Simulation summary

HSE06@PBE predicts that 2H-gallium phosphide(10-10) surface (13.3 Å film) has a computed minimum vertical band gap of 2.229 eV. When GaP (P63mc) is measured, the band gap is 2.19 eV (nanostructure, film, 10 K, photoluminescence excitation).
r²SCAN+D4 predicts that the (111) surface plane of cubic diamond (carbon) (8.2 Å film, hydrogen-capped) has a computed minimum vertical band gap of 3.231 eV. Measurements on bulk C (diamond, Fd-3m) find a smallest direct gap of 7.35 eV.
HSE06@PBE gives monoclinic KSbSe2(001) surface in P2/c, No. 13 (12.5 Å film) a computed minimum vertical band gap of 1.815 eV.
HSE06@PBE predicts that hexagonal SiSn(11-20) surface in P63mc, No. 186 (8.5 Å film, hydrogen-capped) has a computed minimum vertical band gap of 2.345 eV.